crystal  symmetry  system  functional  cell volume per atom [A^3/atom]  observed
Si2C3  I-4m2  +2.4% uniaxial strain along [001]  Tersoff (force field)  9.7  -
AuSbS2  C2/m  -  PET-MAD-S 1.6 (machine-learned potential)  21.5  -
ZrTa7Si8  Amm2  -  PET-OMat-S (machine-learned potential)  16.4  -
CdCr2S4 thiospinel  -  +1% biaxial strain in the (001) plane  PBE  19.7  unstrained CdCr2S4 (Fd-3m): volume = 19.05 Å³/atom (diffraction)
HgZn2S2Se  P3m1  -  LDA  21.7  -
ordered Hf0.125Ti0.875N  P2/m  -1% biaxial strain in the (100) plane  LDA  9.3  -
Sc2GaAlO6  Cm  -2% uniaxial strain along [010]  r2SCAN+D3(BJ)-ATM  10.8  -
ordered Na0.5Li0.5ScTe2  P4/mmm  -  AM05  25.9  -